Computed values

compound  symmetry  system  functional  remark  result  measured
cation-ordered rock-salt lithium orthoniobate  -  Ga dopant on a Nb site, 1 in 4  SevenNet-l3i5 (machine-learned potential)  -  substitution energy 6.95 eV  -
Na3Ba3SbBi2  P31m  neutral O interstitial, 27-atom cell, from the pure elements  DFT (PBEsol)  -  formation energy -2.44 eV  -
GaCoTi2  No. 123  (110) facet, 5.9 Å film  hybrid DFT (HSE06)  doubtful: it includes the strain energy of another functional's geometry  surface energy 1.82 J/m²  -
Cu8Ag  No. 139  In dopant on an Ag site, 1 in 5  r²SCAN+SOC  doubtful: it includes the strain energy of another functional's geometry  substitution energy -0.16 eV  -
Na2PtS2  Immm  (010) surface, 6.6 Å film  rev-vdW-DF2  -  ionization energy 4.74 eV  -
4H-SnS2  P63mc  As substituting for Sn, 1 in 8  r²SCAN+rVV10  -  substitution energy 1.93 eV  -
SnZrS4  No. 26  two-dimensional structure, 2 layers  rVV10  -  theoretical band gap 0.25 eV  -
Fe  -  (0001) film, about 8 Å thick  hybrid DFT (HSE06)  -  density of states within about 0.2 eV of the Fermi level 0.400 states/eV per atom; spin polarisation near the Fermi level -44.15 %; largest spin moment on one atom 3.019 μB  -
InIr  No. 12  (100) facet, 12.0 Å film  DFT-LDA  doubtful: the cells may differ in a second way, such as a distortion that only some of them made, so their differences needn't come from the stated change  density of states within about 0.2 eV of the Fermi level 0.637 states/eV per atom  -
Cu2Pt  No. 164  (10-10) facet, 4.6 Å film  hybrid DFT (HSE06)  -  density of states within about 0.2 eV of the Fermi level 0.408 states/eV per atom  -
In2CuSb2  No. 14  (001) facet, 11.2 Å film  hybrid DFT (HSE06)  -  density of states within about 0.2 eV of the Fermi level 0.289 states/eV per atom  -
SnSb3  No. 166  -  DFT (PBEsol)  -  density of states within about 0.2 eV of the Fermi level 0.344 states/eV per atom  -
BaZrO3  I4/mcm  V substituting for Zr, 1 in 8  r²SCAN+rVV10  -  substitution energy 3.44 eV  -
Ga4Zn3PtBa2  No. 115  Al dopant on a Pt site, 1 in 4  DFT (r2SCAN)  -  lattice constant a 4.457 Å; lattice constant c 11.00 Å; mean distance from the doped site to its 4 nearest neighbours 2.669 Å; change in volume per atom 0.412 %  -
ZnAu2Hf  No. 225  (110) facet, 9.2 Å film  hybrid DFT (HSE06)  -  theoretical band gap 0.00 eV  -
Co2Sb3  No. 167  (10-11) facet, 10.5 Å film  DFT (PBEsol)  -  theoretical band gap 0.00 eV  -
ReMnBa2O6  No. 139  neutral O monovacancy (site 1 of 2), 30-atom cell  DFT (PBEsol)  doubtful  mean outward shift of the defect site's first shell of neighbours 0.044 Å; largest shift of a host atom 0.191 Å  -
Ni2CuIn  I-4m2  neutral Cu vacancy, 32-atom cell  r²SCAN+rVV10  -  density of states within about 0.4 eV of the Fermi level 0.768 states/eV per atom  -
UW3N8  Pm-3m  -  DFT (r2SCAN)  doubtful  density 12.07 g/cm³  -
NiRhLaP2  No. 67  Al dopant on a Ni site, 1 in 6  PBEsol+DMFT  -  largest lasting moment of a d shell in the paramagnet 0.184 μB; largest instantaneous moment of a d shell 1.225 μB  -
Hf2Zr4GaSb2  Amm2  -  BEEF-vdW  -  volume 21.9 Å³ per atom  -
BiHgAs  No. 160  -  DFT (r2SCAN)  -  density of states within about 0.2 eV of the Fermi level 0.285 states/eV per atom; mean Fermi velocity 8.044 10⁵ m/s  -
In2AgNi3  No. 187  Si dopant on an In site (6-fold site), 1 in 12  HISS  -  density of states within about 0.4 eV of the Fermi level 0.368 states/eV per atom  -
ordered MoSe1.8Te0.2  No. 8  -  DFT-LDA  -  theoretical band gap 0.83 eV  MoSe1.8Te0.2 (alloy, P63/mmc): optical gap = 1.49 eV (1 layer, photoluminescence peak)
RbNaSe  P4/nmm  (100) surface, 12.0 Å film  HSEsol  -  ionization energy 4.28 eV  -
hexagonal InGaO3  P63/mmc  W substituting for In, 1 in 8  DFT-LDA  doubtful: the moment doesn't fit the electron count, so bands are partly filled on this k-mesh  net spin moment of the cell 2.439 μB; largest spin moment on one atom 1.629 μB  -
Ta3TeI7  No. 186  two-dimensional structure, 1 layer  r²SCAN+D3(BJ)+SOC  -  theoretical band gap 0.82 eV  -
Zr3S2Se3Te  Cm  sheet, 2 layers  HSE06+D3  -  mean distance to the nearest neighbour 2.626 Å; height between the outermost atoms 9.905 Å; mean spacing of the layers 6.441 Å  -
Al2Ni5Mn  No. 139  -  DFT (PBEsol)  -  density of states within about 0.4 eV of the Fermi level 0.725 states/eV per atom; spin polarisation near the Fermi level 5.73 %; largest spin moment on one atom 3.279 μB  -
Ag3Co5Ti2  No. 156  Cd dopant on an Ag site (site 1 of 3), 16.7% Cd  DFT (r2SCAN)  -  density of states within about 0.4 eV of the Fermi level 0.859 states/eV per atom; spin polarisation near the Fermi level -42.12 %; net spin moment of the cell 18.02 μB; largest spin moment on one atom 1.964 μB  -
PtTiSi  No. 62  -  DFT (r2SCAN)  -  lattice constant a 6.351 Å; lattice constant b 3.793 Å; lattice constant c 7.347 Å  a = 6.336, b = 3.802, c = 7.337 Å (powder XRD, on the paper's own axes)
ZrSc6Se8  No. 139  -  DFT (PBEsol)  -  density of states within about 0.4 eV of the Fermi level 0.544 states/eV per atom  -